First-principles data

compound & space group & system & observed & theory & remark & result \\
\hline
Sr2AgAuBi2 & Cm, monoclinic & - & - & HSE06 hybrid DFT & - & theoretical band gap 0.0 eV \\
Al6AsPS4 & C2/m & - & - & SOGGA11 & - & electronic density of states near the Fermi level (within about 0.4 eV) 0.273 states/eV per atom \\
TbSBr & P4/nmm & - & - & DFT (PBEsol) & - & mean atomic volume 23 Å³/atom \\
SnSi3S4Te4 & P1, triclinic & - & - & DFT-LDA & - & mean atomic volume 28 Å³/atom \\
Pt4Zn3Al & I4/mmm, tetragonal & - & - & SevenNet-l3i5 (machine-learned potential) & - & modulus of rigidity (Hill average) 36.87 GPa; Young's modulus E in the Hill approximation 103.6 GPa; elastic stiffness c11 230.7 GPa; elastic stiffness c12 166.1 GPa; elastic stiffness c13 154.8 GPa; elastic stiffness c33 228.8 GPa \\
Cu3Si2 & C2/m, monoclinic & - & - & r2SCAN meta-GGA & - & mean atomic volume 12 Å³/atom \\
Ru2AlSi2 & P-3m1, trigonal & - & - & r2SCAN meta-GGA & - & theoretical band gap 0.0 eV \\
CuAl2-type Ta2Ni & - & - & volume = 15.55 Å³/atom (diffraction) & r2SCAN meta-GGA & - & mean atomic volume 15 Å³/atom \\
Ta3Mo2WB6 & C2 & - & - & HSE06 hybrid DFT & - & electronic density of states near the Fermi level (within about 0.4 eV) 0.285 states/eV per atom \\
HfAuAl & P-6m2, hexagonal & - & - & GAM & - & enthalpy of formation -0.3 eV atom⁻¹ \\
InAl2N3 & Cc & - & - & r2SCAN meta-GGA & without LO-TO splitting & top zone-centre optical mode 737 cm^-1 \\
BaLa2Se3 & P-3m1 & +2.4% shear strain between [11-20] and [0001] & - & r2SCAN meta-GGA & - & lowest optical-branch frequency at the BZ center (negative for an imaginary mode) 69.46 cm^-1 \\
Cu3Ag3Al2 & P-62m, hexagonal & - & - & EAM (force field) & - & mean atomic volume 16 Å³/atom \\
PdPtF6 & R-3, rhombohedral & uniaxial strain ε = +1% along [0001] & - & DFT (PBEsol) & - & theoretical band gap 0.0 eV \\
GaAl2P2As & P3m1, trigonal & uniaxial strain ε = +2% along [11-20] & - & HSE06 hybrid DFT & - & theoretical band gap 2.0 eV \\
Zn4SSe3 & I-42m, tetragonal & uniaxial strain ε = +1% along [001] & - & DFT (PBEsol) & - & theoretical smallest direct gap 1.394 eV \\
Mg3Sc4Ru & P4/mmm, tetragonal & - & - & HSE06 hybrid DFT & - & elastic stiffness c33 71.27 GPa; elastic stiffness c44 57.19 GPa; Poisson's ratio (Hill) 0.236; vL (polycrystal) 5.841 km/s; isotropic aggregate VS 3.435 km/s; ΘD (elastic) 405.6 K \\
InAlPAs & R3m & - & - & N12-SX & - & theoretical smallest direct gap 2.257 eV \\
IrPtGeSi & Pmn21, orthorhombic & - & - & r2SCAN meta-GGA & - & mass density 13.29 g/cm^3; average nearest-neighbor distance 2.435 angstrom; a 3.603 angstrom; cell length b 5.522 angstrom; c-axis lattice parameter 6.128 angstrom; Pt-site bond length averaged over the 10 nearest neighbours 2.693 angstrom \\
Zr2Mo & Fmmm & - & - & HSEsol & - & mean atomic volume 20 Å³/atom \\
Y2Ir2Cu & Immm, orthorhombic & uniaxial strain ε = -4.5% along [010] & - & DFT (PBEsol) & without LO-TO splitting & top zone-centre optical mode 225 cm^-1 \\
BaNb2O6 & C2/m & -1.6% uniaxial strain along [001] & - & HISS+SOC & - & lowest optical-branch frequency at the BZ center (negative for an imaginary mode) 87.07 cm^-1 \\
LiLaCoAl2 & P4/mmm, tetragonal & - & - & SevenNet-l3i5 (machine-learned potential) & - & bulk modulus 66 GPa \\
AuPd2 & Immm, orthorhombic & - & - & PBEsol+DMFT & - & max. long-lived d moment (PM state) 0.100 Bohr magnetons; largest instantaneous d-shell moment m_inst 0.673 Bohr magnetons; quasiparticle mass enhancement 1.165 \\